Nb₃AsP₂ (Cm, monoclinic), ordered Cm structure with 50% unlike-atom pairs; PBE+D2 (remark: doubtful: it includes the strain energy of another functional's geometry); enthalpy of formation: -0.95 eV atom⁻¹
half-Heusler MgCuBi; DFT (r2SCAN); average DOS within approximately ±0.2 eV of the Fermi level: 0.155 states/eV per atom; average Fermi velocity: 7.434 10⁵ m/s
Al₃Ge (P6₃/mmc, hexagonal); DFT (r2SCAN); theoretical energy band gap: 0.00 eV
Mn₃AlC (Pm3̄m, cubic); DFT (r2SCAN); enthalpy of formation: -0.21 eV atom⁻¹
NbMoS₄ (P6̄m2, hexagonal); rev-vdW-DF2; theoretical energy band gap: 0.00 eV
Ba2LaVO6 (C2/m); SevenNet-0 (machine-learned potential); atomic volume: 15.6 Å³ per atom
ordered WSe₁.₅S₀.₅, isolated sheet; DFT (PBEsol) (remark: doubtful); ionization energy: 5.13 eV
monoclinic HfO2 (P21/c); DFT (PBEsol); atomic volume: 11.3 Å³ per atom [lab value: volume 11.53 Å³/atom (diffraction)]
CrVPt2Cd2 (R3m); DFT (PBE) (remark: not the ground state); total magnetic moment per atom: 0.99 μB/atom
NbW₂ReS₈ (Pmm2, orthorhombic), ε_[001] = +1.6%, uniaxial; rev-vdW-DF2 (remark: doubtful); average electron effective mass: 0.67 mₑ
Ba₂SrTi₃O₉ (Cmmm, orthorhombic); rigid-ion Morse (force field) (remark: without LO-TO splitting); highest-frequency Γ mode without LO–TO splitting: 694 cm⁻¹
ferroelectric LiTaO3 (R3c), +2.4% biaxial strain in the (0001) plane; DFT (PBE); atomic volume: 11.2 Å³ per atom [lab value: unstrained LiTaO3 (R3c): volume 10.56 Å³/atom (diffraction)]